Pd8Te (I4/mmm), +2% uniaxial strain along [001] by rev-vdW-DF2 → density of states N(E) averaged over approximately E_F ± 0.2 eV 1.047 states/eV per atom
La6As3P (No. 8), uniaxially strained by +0.5% along [100] by DFT-r2SCAN → density of states N(E) averaged over approximately E_F ± 0.2 eV 0.738 states/eV per atom
Ag4NiAu (P4/mmm), on the lattice of Rh4NiAu by GAM → density of states N(E) averaged over approximately E_F ± 0.2 eV 0.390 states/eV per atom
Zr-Co-Cu compound Zr4CoCu (No. 65) by DFT (LDA) → density of states N(E) averaged over approximately E_F ± 0.2 eV 0.779 states/eV per atom
zirconium nickel silicide (ZrNi2Si2) (No. 139), under biaxial strain of -2.25% in the (110) plane by DFT-HSE06 → density of states N(E) averaged over approximately E_F ± 0.2 eV 0.350 states/eV per atom, strain-induced change in total energy 13.79 meV/atom, half-trace of the in-plane stress tensor (compression negative) -7.484 GPa
HfTiSi4 (C2/m) by DFT-PBEsol → density of states N(E) averaged over approximately E_F ± 0.2 eV 0.519 states/eV per atom, Drude plasma energy ħω_p averaged over directions 5.894 eV, (ρλ)_avg over directions 9.751 10⁻¹⁶ Ω m²
L10 CoPt (P4/mmm), -2.4% uniaxial strain along [110] by DFT-HSE06 → density of states N(E) averaged over approximately E_F ± 0.2 eV 0.393 states/eV per atom, spin polarization ratio near the Fermi energy -44.53 %, largest atomic spin magnetic moment 2.358 μB; vs experiment: CoPt (P4/mmm): ordered moment = 1.7 μB (for Co, on a powder)
Y-Pb compound YPb2 (No. 63) by vdW-DF3-opt2 → density of states N(E) averaged over approximately E_F ± 0.2 eV 0.515 states/eV per atom
TiMo2S4Se2 (No. 164) by r²SCAN+rVV10 → density of states N(E) averaged over approximately E_F ± 0.2 eV 0.400 states/eV per atom, Voigt–Reuss–Hill shear modulus 31.88 GPa, E_Hill 77.11 GPa, elastic stiffness c11 154.6 GPa, elastic stiffness c12 13.21 GPa, elastic stiffness c13 20.73 GPa
strontium platinum germanide (SrPtGe3) (No. 107), uniaxially strained by +2.4% along [001] by WC → density of states N(E) averaged over approximately E_F ± 0.2 eV 0.324 states/eV per atom, strain-induced change in total energy 3.060 meV/atom, uniaxial stress (+ tensile, − compressive) 2.067 GPa
Ga-Al compound Ga7Al (No. 225) by DFT-HSE06 → density of states N(E) averaged over approximately E_F ± 0.2 eV 0.422 states/eV per atom
Ca2Co2Ge2C (No. 12) by HSE12s → density of states N(E) averaged over approximately E_F ± 0.2 eV 0.405 states/eV per atom
barium platinum phosphide (Ba4PtP) (No. 10), (010) plane strained biaxially by +1%, remaining dimensions unchanged by DFT-PBEsol → density of states N(E) averaged over approximately E_F ± 0.2 eV 0.680 states/eV per atom, strain-induced change in total energy 0.917 meV/atom, half-trace of the in-plane stress tensor (compression negative) 0.312 GPa
BaLa2Cu (P4mm) by DFT-PBEsol → density of states N(E) averaged over approximately E_F ± 0.2 eV 1.216 states/eV per atom, average Fermi velocity 2.984 10⁵ m/s, Voigt–Reuss–Hill shear modulus 15.56 GPa, E_Hill 38.79 GPa, elastic stiffness c11 53.55 GPa, elastic stiffness c12 10.90 GPa
C11b Ti2Pd, (100) plane strained biaxially by -4.5%, remaining dimensions unchanged by r²SCAN+D3(BJ) → density of states N(E) averaged over approximately E_F ± 0.2 eV 0.568 states/eV per atom, average Fermi velocity 4.471 10⁵ m/s, strain-induced change in total energy 78.17 meV/atom, half-trace of the in-plane stress tensor (compression negative) -19.68 GPa
Ag-Cu-Zn compound Ag2CuZn (No. 12) by DFT-r2SCAN → density of states N(E) averaged over approximately E_F ± 0.2 eV 0.249 states/eV per atom, average Fermi velocity 11.84 10⁵ m/s
Cr-Fe-Cu compound CrFe4Cu (No. 216) by DFT-r2SCAN → density of states N(E) averaged over approximately E_F ± 0.2 eV 0.770 states/eV per atom, spin polarization ratio near the Fermi energy -36.17 %, largest atomic spin magnetic moment 3.378 μB
Mo-Ag-Cu compound Mo3Ag2Cu3 (No. 38), in the Mo3Rh2Cu3 lattice by DFT-HSE06 → density of states N(E) averaged over approximately E_F ± 0.2 eV 0.396 states/eV per atom
Ge3C (No. 160) by optB88-vdW → density of states N(E) averaged over approximately E_F ± 0.2 eV 0.131 states/eV per atom
PdPtNi2Ge2 (P4mm) by DFT-r2SCAN → density of states N(E) averaged over approximately E_F ± 0.2 eV 0.184 states/eV per atom, Drude plasma energy ħω_p averaged over directions 3.444 eV, ħω_p,ab 3.618 eV, Drude plasma energy ħω_p along the c axis 3.067 eV, (ρλ)_avg over directions 26.65 10⁻¹⁶ Ω m², product of resistivity and electron mean free path in the ab plane 23.74 10⁻¹⁶ Ω m²
ZrSi2CGe2 (No. 44), under biaxial strain of -1.5% in the (100) plane by AM05 → density of states N(E) averaged over approximately E_F ± 0.2 eV 0.332 states/eV per atom
CaAu2AgZn2 (P-3m1) by HSE03 → density of states N(E) averaged over approximately E_F ± 0.2 eV 0.317 states/eV per atom
Ni4TeS3 (No. 6), uniaxially strained by +1.5% along [100] by r²SCAN+rVV10+SOC → density of states N(E) averaged over approximately E_F ± 0.2 eV 0.706 states/eV per atom
Hf4AuZnN2 (P-6m2) by MS-PBEl → density of states N(E) averaged over approximately E_F ± 0.2 eV 0.439 states/eV per atom